When hafnium tin oxide (Hf3SnO8) in No. 215 is calculated with DFT (PBEsol), the static dielectric constant ε_0 is 34.5. In the lab, Hf3SnO8 (alloy, Pbcn) shows a static permittivity of 13 (dielectric measurement). We ran r²SCANh on 27R-SiC and found that its static dielectric constant ε_0 is 9.7. When SiC (phase not stated) is measured, the static permittivity is 9.72 (single crystal, infrared Lorentz oscillator parameter). When beta-Al2TiO5 in No. 63 is calculated with hybrid DFT (HSE06), the static dielectric constant ε_0 is 14.5. When Bi2In3Sb4S12Cl3 in C2/m is calculated with r²SCAN+rVV10, the static dielectric constant ε_0 is 63.8. When MgNiO2 in P4/mmm is calculated with r²SCAN+U, with HSE06's ε∞, the static dielectric constant ε_0 is 10.4. When sillenite-type Bi12SiO20 is calculated with r²SCANh, the static dielectric constant ε_0 is 43.5. When it is measured, the static permittivity is 56. We ran DFT (r2SCAN) on LiCaCuSiS4 in No. 82 and found that its static dielectric constant ε_0 is 11.8. When Pb3GeS4 in No. 6 is calculated with DFT (r2SCAN), the static dielectric constant ε_0 is 34.9. When ordered Mg0.5Cd0.5Te in No. 115 is calculated with HSEsol, the static dielectric constant ε_0 is 8.5. When scandium oxide (Sc2O3) in No. 33 is calculated with DFT (r2SCAN), the static dielectric constant ε_0 is 18.6. In the lab, Sc2O3 (Ia-3) shows a static permittivity of 14.5. We ran HSEsol on mercury beryllium telluride (HgBe3Te4) in No. 5 and found that its static dielectric constant ε_0 is 10.1. We ran r²SCANh on CdZnSi2As4 in I-4 and found that its static dielectric constant ε_0 is 12.4.